DFT results

| formula | symmetry | system | observed | theory | remark | result |
|---|---|---|---|---|---|---|
| C₇H₁₃ClN₂O₅ | P2₁/c | +1.2% shear deformation between [001] and [010] | - | rVV10 | doubtful: the cell may not be fully relaxed | calculated smallest direct gap 4.253 eV |
| Mn-Al compound Mn₂Al | I4/mmm | - | - | MACE-MPA-0 (machine-learned potential) | - | elastic constant C44 125.5 GPa; Poisson's ratio (Hill average) 0.263; longitudinal speed of sound in a polycrystal 6.372 km/s; transverse speed of sound in a polycrystal 3.616 km/s; elastic Debye temperature 527.7 K |
| gamma′-trinickel aluminide | - | - | band gap 0 eV (Cu3Au type, a metal, no gap) | BEEF-vdW | - | calculated band gap 0.00 eV |
| hexagonal zinc telluride | P6₃mc | uniaxial strain ∥ [112̄0]: -1% | ZnTe (P63mc): band gap 2.3 eV (nanostructure, micro-photoluminescence of single nanowires at room temperature); unstrained ZnTe (F-43m): hole mass 0.65 m_e (298 K) | HSE12s | - | calculated smallest direct gap 2.292 eV; hole mass (harmonic mean over directions) 0.333 m_e |
| Ce₂O₂S | P3̄m1 | (0001) biaxial strain, ε = +3% | - | DFT (PBEsol) | doubtful: the average over energy may be far from the value at the Fermi level itself, and can even change the other way | spin polarisation near the Fermi level 89.75 % |
| Ti₂TaGe₃ (titanium tantalum germanide) | Cmmm | - | - | PET-MAD-S 1.6 (machine-learned potential) | - | volume 16.2 Å³/atom |
| W2Se3Te | R3m | - | - | rVV10 | - | hole mass (harmonic mean over directions) 1.024 m_e |
| lonsdaleite silicon | - | +1.5% shear deformation between [112̄0] and [0001] | unstrained Si (phase not stated): electron mass 0.19 m_e (lowest value of the anisotropic mass) | vdW-DF3-opt1 | doubtful | mean electron mass 0.27 m_e |
| Pb2Cd2SnS5 | I4mm | +1% biaxial strain in the (110) plane, other dimensions held | - | HSE06 hybrid DFT | - | mean distance to the nearest neighbour 2.663 Å; shortest distance from Sn to its first shell of neighbours 2.613 Å; longest distance from Sn to its first shell of neighbours 3.700 Å |
| Zr-Mn-Ni compound ZrMnNi₆ | P4/mmm | - | - | DFT (PBEsol) | - | net moment 0.53 μB/atom |
| ZrNbGe₂ (zirconium niobium germanide) | P6̄m2 | pressure: 5 GPa | - | PBEsol+DMFT | - | largest lasting moment of a d shell in the paramagnet 0.121 μB; largest instantaneous moment of a d shell 1.745 μB; mass enhancement of the quasiparticles 1.074 |
| BaAgN (barium silver nitride) | C2/c | - | - | HSE06 hybrid DFT | - | calculated band gap 1.20 eV |
| Cr₄Cu₂CN | Pmm2 | uniaxial strain ∥ [001]: -0.75% | - | DFT (PBEsol) | - | net moment 0.01 μB/atom |
| Cr-Fe-Co compound Cr₃FeCo₄ | P2₁/m | - | - | MEAM (force field) | - | shear modulus (Hill average) 45.66 GPa; Young's modulus (Hill average) 126.9 GPa; highest zone-centre vibration of the computed cell 263.7 cm⁻¹; energy relative to the Fmm2 order 0.175 meV/atom; Poisson's ratio (Hill average) 0.389; longitudinal speed of sound in a polycrystal 5.552 km/s |
| YGaH₆ (yttrium gallium hydride) | Fm3̄m | - | - | DFT (PBEsol) | doubtful | hole mass (harmonic mean over directions) 0.478 m_e |
| AuAlS₂ (gold aluminum sulfide) | P4₂/m | - | - | r2SCAN meta-GGA | - | elastic constant C13 8.64 GPa; elastic constant C33 73.42 GPa; elastic constant C44 6.96 GPa; Poisson's ratio (Hill average) 0.235; longitudinal speed of sound in a polycrystal 2.239 km/s; transverse speed of sound in a polycrystal 1.318 km/s |
| BaPtTeS₆ | P312 | - | - | DFT (PBEsol) | without LO-TO splitting | top optical phonon 373 cm-1 |
| plutonium monotelluride | Pm3̄m | - | - | DFT (PBEsol) | - | elastic constant C12 45.58 GPa; elastic constant C44 42.55 GPa; largest spin moment on one atom 5.552 μB; Poisson's ratio (Hill average) 0.259; longitudinal speed of sound in a polycrystal 3.219 km/s; transverse speed of sound in a polycrystal 1.835 km/s |
| CaPdP | P63/mmc | - | - | rMS-RPBEl | - | volume 20.5 Å³/atom |
| TlSbSe | Cm | - | - | rev-vdW-DF2 | - | energy of formation -0.16 eV/atom |
| Hg₂TeS | P1 | +3.6% [100] uniaxial strain, lateral dimensions fixed | - | GW (G0W0@r2SCAN) | - | calculated band gap 1.50 eV |
| In₄BiSe₃ (indium bismuth selenide) | I4/mmm | - | - | r2SCAN meta-GGA | - | density 7.073 g/cm³; mean distance to the nearest neighbour 2.922 Å; lattice constant a 5.997 Å; lattice constant c 11.82 Å; mean distance from the Se site to its 6 nearest neighbours 2.973 Å |
| β-aluminium titanate | Cmcm | uniaxial strain ∥ [001]: +2% | - | DFT (PBEsol) | - | calculated band gap 3.05 eV |
| B2 IrAl | Pm-3m | - | - | DFT (PBEsol) | - | density of states within about 0.2 eV of the Fermi level 0.321 states/eV per atom |